r2SCAN gives Mo2W2PdPt7 in No. 25 ((001)-plane biaxial strain: -1.5%) a longest distance from Pt to its first shell of neighbours of 2.853 Å and a strain normal to the (001) plane of 1.129 %. LDA predicts that B3AlN4 in No. 38 has a volume of 6.8 Å³ per atom. r2SCAN gives Sr2LaTaO6 in No. 148 a formation energy of -3.40 eV per atom. r2SCAN gives Pb3MgHg2Te6 in No. 65 (under an applied pressure of 8 GPa) a lattice constant a of 6.067 Å, a lattice constant b of 17.94 Å, a lattice constant c of 6.079 Å, a density of 9.097 g/cm³, a mean distance to the nearest neighbour of 2.935 Å and a shortest distance from Te to its first shell of neighbours of 2.798 Å. PBEsol predicts that Ag3In in No. 139 (+0.8% strain applied along the [001] axis) has a volume of 17.7 Å³ per atom. Experiment gives unstrained Ag3In (Pm-3m) a volume of 17.79 Å³/atom (diffraction). r2SCAN gives Sr2Sc2O5 in P4/mmm (-2.25% biaxial strain in the (100) plane, other dimensions held) an energy relative to the unstrained cell of 11.62 meV/atom and a mean in-plane stress, positive in tension of -6.059 GPa. WC gives AlAuB4 in No. 191 a volume of 9.4 Å³ per atom. r2SCAN gives Ag2SiTe3 in No. 44 (+0.75% strain applied along the [100] axis) a longest distance from Te to its first shell of neighbours of 2.800 Å. r2SCAN gives Rb2InAsBr6 in R-3 an electron effective mass of 0.08 electron masses. r2SCAN gives HZn2PSe5 in No. 2 (remark: doubtful) a hole mass (harmonic mean over directions) of 1.528 m_e. PBEsol predicts that HfSnO4 in No. 31 (+2% strain applied along the [001] axis) has an energy relative to the unstrained cell of 1.854 meV/atom and a uniaxial stress, positive in tension of 2.478 GPa. r2SCAN predicts that Ta5WMn4 in P4/mmm (at 6 GPa) has a lattice constant a of 3.057 Å, a lattice constant c of 15.39 Å, a density of 15.10 g/cm³, a mean distance to the nearest neighbour of 2.644 Å, a shortest distance from Mn to its first shell of neighbours of 2.632 Å and a longest distance from Mn to its first shell of neighbours of 2.639 Å.